First-principles data

skutterudite rhodium triantimonide; vdW-DF2; cell volume per atom 29 Å³/atom; vs expt.: volume 24.59 Å³/atom (diffraction)
vacancy-ordered double perovskite Rb2SnBr6 [Fm-3m]; r²SCAN0; cell volume per atom 34 Å³/atom
dithorium trisulfide (Th2S3) [Pnma, #62]; AM05; cell volume per atom 22 Å³/atom; vs expt.: volume 23.61 Å³/atom (diffraction)
stannite-type CCoTS; rVV10; cell volume per atom 20 Å³/atom; vs expt.: volume 19.63 Å³/atom (diffraction)
TmIn3 [Pm-3m, #221]; r2SCAN; cell volume per atom 24 Å³/atom; vs expt.: volume 23.53 Å³/atom (diffraction)
tantalum(IV) chloride (TaCl4) [C2/m, #12]; rev-vdW-DF2; cell volume per atom 24 Å³/atom; vs expt.: volume 24.57 Å³/atom (diffraction)
baghdadite (Ca3ZrSi2O9); r²SCAN+D4; cell volume per atom 13 Å³/atom; vs expt.: volume 13.05 Å³/atom (diffraction)
CsSc(SeO3)2 [Pnma]; LDA; cell volume per atom 16 Å³/atom; vs expt.: volume 17.12 Å³/atom (298 K, diffraction)